Simulation summary

Formula & Space group & Case & Theory & Remark & Result & measured \\
\hline
ordered In$_{0.25}$Ga$_{0.75}$Te$_{0.5}$Se$_{0.5}$ & R3m & - & r2SCAN+D3(BJ) & - & theoretical smallest valence-to-conduction band gap at the same k-point 0.598 eV & - \\
D022 VNi3 & I4/mmm & +1.6% uniaxial strain along [001], other dimensions held & r2SCAN & - & lowest q = 0 optical phonon frequency ν$_{opt}$ (minus sign if imaginary) 204.4 1/cm & - \\
BaMgTe$_2$ & P4/mmm & - & HSE06 & doubtful: the cell and its end members may not have kept one structure & excess enthalpy over a mechanical mixture of Fm$\bar{3}$m BaTe and Fm$\bar{3}$m MgTe 256.8 meV atom⁻¹ & - \\
Rb3Cr3Se2S4 & P1 & - & MS-B86bl & doubtful: it includes the strain energy of another functional's geometry & excess enthalpy over a mechanical mixture of R3m RbCrSe$_2$ and R3m RbCrS$_2$ 8.567 meV atom⁻¹ & - \\
Ti6Si2As & P-62m & - & HSE06 & - & DOS within ~0.2 eV of E$_F$ 0.278 states/eV per atom & - \\
NaScPb$_2$O$_6$ & R3 & - & r2SCAN & - & total (electronic + ionic) dielectric constant 15.2 & - \\
LuMoN$_3$ & Ama2 & - & HSEsol & - & theoretical E$_g$ 1.90 eV & - \\
CaPr$_2$S$_3$ & P$\bar{3}$m1 & - & PET-OMat-S (machine-learned potential) & - & bulk modulus 69 GPa & - \\
CsCuC$_2$ & P4$_2$/mmc & uniaxial strain ∥ [110]: +0.75% & HSE06 & - & theoretical E$_g$ 2.86 eV & - \\
alpha-boron & - & at 2.5 gigapascals & r2SCAN & - & cell parameter a 4.880 Å; c lattice constant 12.47 Å; mass per unit volume 2.511 g/cm3; mean nearest-neighbour distance 1.715 Å; distance from boron to the closest atom in its first coordination shell 1.661 Å; first-shell B bond distance (max.) 2.001 Å & B (R-3m) at ambient pressure: a = 4.916, c = 12.575 Å (powder X-ray diffraction); B (α, R-3m) at ambient pressure: density = 2.46 g/cm³ (298 K) \\
Pb$_2$AlNbO$_6$ & Pmm2 & - & PBEsol & doubtful & average electron effective mass 1.21 m_0 & - \\
ordered Mg$_{0.4}$Cd$_{0.6}$S$_{0.8}$Se$_{0.2}$ & R3m & - & HSE06 & - & theoretical smallest valence-to-conduction band gap at the same k-point 2.118 eV & - \\
Cs$_3$K$_2$AgSb$_2$ & R$\bar{3}$m & - & r2SCAN & - & lowest q = 0 optical phonon frequency ν$_{opt}$ (minus sign if imaginary) 34.64 1/cm; direction-averaged optical dielectric constant 6.109; polarization-averaged long-wavelength refractive index 2.472 & - \\
ScSbO$_4$ & P2$_1$/c & - & PET-OMAD-S (machine-learned potential) & - & bulk modulus 178 GPa & - \\
MgV2O6 & C2/m & +0.8% biaxial strain in the (001) plane & MS-PBEl & doubtful: this method may have relaxed the cell to another structure than the given one & theoretical smallest valence-to-conduction band gap at the same k-point 3.077 eV & - \\
Na2BrCl & P4/mmm & - & SCAN & - & theoretical E$_g$ 5.36 eV & - \\
Nb$_3$CN$_2$ & Amm2 & - & PBEsol & without LO-TO splitting & highest phonon wavenumber at q = 0 (without LO–TO splitting) 725 1/cm & - \\
ordered In$_{0.4}$Al$_{0.6}$As & I$\bar{4}$m2 & - & LDA & - & ΔH$_f$ -0.35 eV atom⁻¹ & - \\
La$_2$PtAl$_3$ & R$\bar{3}$m & at 1 gigapascals & HSE06 & - & DOS within ~0.2 eV of E$_F$ 0.428 states/eV per atom & - \\
Zr$_2$AgIn & P4/mmm & - & PET-MAD-S 1.6 (machine-learned potential) & - & shear modulus (VRH average) 34.64 GPa; VRH Young's modulus 92.59 GPa; elastic stiffness coefficient c$_{11}$ 120.6 GPa; elastic stiffness coefficient c$_{12}$ 78.82 GPa; elastic stiffness coefficient c$_{13}$ 82.46 GPa; elastic stiffness coefficient c$_{33}$ 119.9 GPa & - \\
Ga$_4$BAs$_5$ & I$\bar{4}$m2 & uniaxial strain ∥ [100]: +2% & CHGNet 0.3.0 (machine-learned potential) & - & V/N 21.4 Å³/atom & - \\
Mg2CdZnO4 & I-42m & - & HSE06 & - & average electron effective mass 0.30 m_0 & - \\
Zr6Cr3CuIr2 & Cmmm & - & PBEsol & - & isotropic aggregate V$_P$ 4.988 km s⁻¹; v$_t$ (polycrystal) 2.461 km s⁻¹; Debye temperature (elastic) 321.5 K & - \\
Li2ZnSiS2Se2 & C2 & - & r2SCAN & - & V/N 20.7 Å³/atom & - \\